Computed values

[HSE] orthorhombic RhInCu2 [Pmm2, No. 25]: ΘD (elastic) = 294.0 K
[GGA-PBEsol] CaRuPb2O6 [R-3], R-3 order with 50% unlike pairs: formation enthalpy = -1.4 eV atom⁻¹
[BLYP] tetragonal FeCo2Ni [I4/mmm, No. 139]: V/N = 12 Å³/atom
[GGA-PBEsol] SrMgSi4 [P6/mmm]: formation enthalpy = -0.2 eV atom⁻¹
[HLE16] monoclinic ordered Mg0.5Hg0.5S [P21/m, No. 11]: electron effective mass = 0.37 m0
[rVV10] triclinic C26H26S2 [P-1, No. 2], at 1 gigapascals: V/N = 8 Å³/atom; vs expt.: C26H26S2 (P-1) at ambient pressure: volume = 9.44 Å³/atom (120 K, diffraction)
[HSE] MgS [P63mc]: ρ = 2.069 g/cc, average nearest-neighbour interatomic distance = 2.449 Å, a = 4.002 Å, unit cell dimension c = 52.19 Å, mean distance between the magnesium site and the 4 closest atoms = 2.449 Å; vs expt.: MgS (cubic, Fm-3m): density = 2.68 g/cm³ (theoretical density)
[r²SCAN] LiTa3O8 [P21/c]: formation enthalpy = -3.0 eV atom⁻¹
[GGA-PBEsol] tetragonal SrCuSeF [P4/nmm, No. 129], -0.75% isotropic strain within the (001) plane: energy at which optical absorption first reaches 10 per micrometre = 2.623 eV, reflectance R at λ = 589 nm = 24.66 %, optical constant n at 589 nm = 2.947, imaginary refractive index (589 nm) = 0.260, optical constant n at 193 nm = 2.545, imaginary refractive index (193 nm) = 2.163
[GGA-PBEsol] tetragonal NiTa3Nb2Ru6 [P4mm, No. 99]: bulk elastic modulus = 253 GPa
[MACE-MPA-0 (machine-learned potential)] Na5CuAs2 [R-3m] (remark: without LO-TO splitting): top zone-centre optical mode = 277 1/cm
[vdW-DF-cx] cubic aluminium nitride [F-43m, No. 216], at 3 gigapascals: V/N = 10 Å³/atom; vs expt.: AlN (P63mc) at ambient pressure: volume = 10.43 Å³/atom (diffraction)
[LDA] rhombohedral TiV3Te8 [R-3m, No. 166], parallel spin alignment: net spin moment = 0.1 μ_B/atom
[SevenNet-0 (machine-learned potential)] tetragonal BaLu2PdO5 [P4/mbm, No. 127]: formation enthalpy = -2.7 eV atom⁻¹
[r²SCAN] orthorhombic strontium molybdenum trioxide, +0.75% [001] uniaxial strain: calculated Eg = 0.0 eV
[HSE06+D3(BJ)] triclinic C16H14IN3Te2 [P1, No. 1] (remark: doubtful): directionally averaged hole effective mass (harmonic mean) = 2.321 m0
[HSE06+D3] monoclinic AsS3F [Pc, No. 7] (remark: doubtful): electron effective mass = 1.05 m0
[PET-OMAD-S (machine-learned potential)] Cu2SnSiP4 [Fmm2]: V/N = 19 Å³/atom
[r²SCAN] tetragonal Sc3Cu4 [I4/mmm, No. 139], +0.8% isotropic strain within the (001) plane: DOS within ~0.2 eV of EF = 0.499 states/eV per atom, spin polarization near the Fermi level = 28.40 %, largest local magnetic moment (spin contribution) = 0.330 μ_B, strain energy Es = 0.731 meV atom⁻¹, mean in-plane stress σ∥ (positive = tensile) = 0.948 GPa
[OFR2] hexagonal ScHfN [P-6m2, No. 187], at 5 gigapascals: DOS within ~0.2 eV of EF = 0.356 states/eV per atom
[r²SCAN] hexagonal Ca3Au2AgTl3 [P-62m, No. 189], -1.5% isotropic strain within the (0001) plane: V/N = 24 Å³/atom
[GGA-PBEsol] RbKCdO2 [I4mm], +3% biaxial strain in the (001) plane: electron effective mass = 0.65 m0
[r²SCAN] hexagonal Ba4Ta2O9 [P63/m, No. 176], at 8 gigapascals: volume strain εV = -7.731 %
[BLYP] monoclinic Sc8Au6CdIn [C2/m, No. 12]: DOS within ~0.4 eV of EF = 0.915 states/eV per atom
[optB88-vdW] B2 nickel monoaluminide: DOS within ~0.2 eV of EF = 0.401 states/eV per atom, Fermi-surface average of vF = 7.573 10⁵ m/s
[GGA-PBEsol] orthorhombic Mg2AlSi2 [Immm, No. 71], +0.8% [010] uniaxial strain: V/N = 18 Å³/atom
[r²SCAN] YFe2GeP [I4mm], +2.4% uniaxial strain along [110]: DOS within ~0.2 eV of EF = 0.495 states/eV per atom, strain energy Es = 6.899 meV atom⁻¹, uniaxial stress σ (positive in tension) = 6.283 GPa
[GGA-PBEsol] Pd5Ag2Te [I4mm] (remark: doubtful): unit cell dimension c = 5.784 Å, average nearest-neighbour interatomic distance = 2.644 Å
[HSE] tetragonal Rb2Ga2PbSn [P4mm, No. 99] (remark: doubtful: it includes the strain energy of another functional's geometry): formation enthalpy = -0.2 eV atom⁻¹
[r²SCAN] cubic TiFePb2O6 [Fm-3m, No. 225]: net spin moment = 0.4 μ_B/atom
[HSE] SrNiSb2O6 [R3]: calculated Eg = 3.4 eV
[MACE-MPA-0 (machine-learned potential)] tetragonal PbSn2Mg2Te5 [I4mm, No. 107], uniaxial [110] strain of +3%, laterally clamped: strain energy Es = 6.640 meV atom⁻¹, uniaxial stress σ (positive in tension) = 2.158 GPa